Calculated properties

According to HSE06 + SOC, electrons as charge carriers in monoclinic Ba₂CaUO₆ (P2₁/c, monoclinic) (remark: The electrons are so heavy that they may hop rather than move in bands, which the calculation assumes) has a Seebeck coefficient at 600 K (doping 1e+18 per cm³) of -816 μV/K, a Seebeck coefficient at 600 K (doping 1e+19 per cm³) of -617 μV/K, a Seebeck coefficient at 600 K (doping 1e+20 per cm³) of -418 μV/K and a Seebeck coefficient at 600 K (doping 1e+21 per cm³) of -213 μV/K. In experiments on Mn3Sn (P63/mmc), the volume is 15.77 Å³/atom (diffraction). According to DFT-r2SCAN, D019 Mn₃Sn has a volume of 16.5 Å³/atom. At the DFT-r2SCAN level, SrIn2 (P63/mmc) shows a highest mode slope of 5.6 cm-1/GPa, a highest mode Gruneisen parameter of 1.40, a least Gruneisen parameter of modes from 50 cm-1 of 0.9 and a bulk modulus of 38 GPa. At the DFT-r2SCAN level, La2PdO4 (P4/ncc) shows a rms displacement at 298 K (La, c) of 0.073 Å, a rms displacement at 298 K (La, perpendicular to c) of 0.082 Å, a rms displacement at 298 K (Pd, c) of 0.080 Å, a rms displacement at 298 K (Pd, perpendicular to c) of 0.078 Å, a rms displacement at 298 K (O, c) of 0.096 Å and a rms displacement at 298 K (O, perpendicular to c) of 0.090 Å. According to DFT-PBEsol, tetragonal Sc₃In₂Al (P4/mmm, tetragonal) has a resistivity at 300 K (a) of 25 μΩ cm and a resistivity at 300 K (c) of 48 μΩ cm. At the DFT-r2SCAN level, orthorhombic AgRhSnS₄ (Imma, orthorhombic) shows a mean longitudinal polar phonon of 25 meV. At the DFT-r2SCAN level, SrAg2GeSe2S2 (C2) shows an electron Frohlich coupling of 1.13, an electron polaron binding of 21 meV, an electron polaron mass of 0.29 m_e, a hole Frohlich coupling of 1.45, a hole polaron binding of 28 meV and a hole polaron mass of 0.52 m_e. At the DFT-r2SCAN level, LaTiTaO6 (C2) shows a largest shear thickness coupling k2 of 0.1 %, a largest clamped film e31f of 0.26 C/m² and a largest harvesting figure of 0.25 GPa.